Within r2SCAN, Na2GeBr4 (Cmmm) (on the lattice of Na2SnBr4) is found to have a theoretical smallest direct gap of 3.266 eV.
Within r2SCAN, CaAg2Te2 (P-3m1) is found to have a mean electron effective mass of 0.15 m_e.
EuIr2Ge2 (I4/mmm) (on the lattice of CaIr2Ge2) was studied in PBEsol (remark: without LO-TO splitting), where its highest zone-center phonon frequency equals 285 cm-1.
BeO (F-43m) (at 8 GPa) was studied in Tersoff (force field), where its volume equals 7.2 Å³/atom. In the lab, BeO (P63mc) at ambient pressure shows a volume of 6.90 Å³/atom (diffraction).
Within PET-OMat-S (machine-learned potential), FeAu3 (Pmmn) is found to have a formation energy of 0.10 eV/atom.
Within HSE06, ScBiSbInO6 (R3) (remark: doubtful: it includes the strain energy of another functional's geometry) is found to have an energy of mixing from ScBi2InO6 and ScSb2InO6 in the R3 structure of 13.86 meV/atom.
Ag3VTe4 (P-43m) (+2% biaxial strain in the (110) plane) was studied in r2SCAN, where its energy relative to the unstrained cell equals 2.449 meV/atom and its mean in-plane stress, positive in tension equals 0.592 GPa.
Within LDA, ordered Mg0.6Hg0.4Te (R3m) is found to have a volume of 33.4 Å³/atom.
Within r2SCAN, Ag2B2SeTe3 (C2) (+3% biaxial strain in the (001) plane, other dimensions held) is found to have an energy relative to the unstrained cell of 16.59 meV/atom and a mean in-plane stress, positive in tension of 3.683 GPa.
NbSe2H (R3m) was studied in r²SCAN+D3(BJ), where its volume equals 16.8 Å³/atom.
Within HSE03+SOC, Ta2NbSi (Ama2) (+1% biaxial strain in the (010) plane) is found to have a density of states within about 0.2 eV of the Fermi level of 0.836 states/eV per atom, an energy relative to the unstrained cell of 2.944 meV/atom and a mean in-plane stress, positive in tension of 2.917 GPa.
Ti2MoRu (Fm-3m) was studied in vdW-DF3-opt1, where its formation energy equals -0.41 eV/atom.